Q: What does HISS give for Sr6Cu2AuBi3 (space group Immm) (on the lattice of Ca6Cu2AuBi3)?
A: The theoretical E_g is 0.3 eV.

Q: What does HSE give for ordered ZnSe0.25Te0.75 (space group Amm2)?
A: The theoretical E_g is 1.7 eV.

Task: estimate the GGA-PBEsol result for RbIF (space group I4/mmm) (on the lattice of CsIF).
Answer: theoretical E_g 1.5 eV

Task: estimate the GGA-PBEsol result for Mg2GeO4 (space group Fd-3m) (-1.5% uniaxial strain along [001]).
Answer: theoretical E_g 3.3 eV
As measured, Mg2GeO4 (spinel, Fd-3m) has an optical gap of 5.1 eV (film, spectroscopic ellipsometry).

Q: What does GGA-PBEsol give for HfIn6 (space group Fm-3m)?
A: The theoretical E_g is 0.0 eV.

Q: What does SCAN give for GaAl2N2P (space group P3m1) (-0.75% uniaxial strain along [11-20])?
A: The theoretical E_g is 0.0 eV.

Task: estimate the HSE result for 2H-tungsten ditelluride (space group P63/mmc) (-1.6% uniaxial strain along [0001]).
Answer: theoretical E_g 1.2 eV
In experiments on WTe2 (1T' monolayer, Pmn21), the band gap is 0.06 eV (monolayer, film, ARPES).

Q: What does HSE give for RbNaTeI6 (space group P312)?
A: The theoretical E_g is 2.7 eV.

Task: estimate the LDA (VWN) result for Sn3S3Se2Te (space group R3).
Answer: theoretical E_g 0.4 eV

Task: estimate the HSE result for Sr6In2GaSi3 (space group C2).
Answer: theoretical E_g 0.0 eV

Task: estimate the r²SCAN result for Co4Ti3Ni (space group Im-3m).
Answer: theoretical E_g 0.0 eV

Q: What does HISS+SOC give for CdHg2ZnS4 (space group Cm)?
A: The theoretical E_g is 1.8 eV.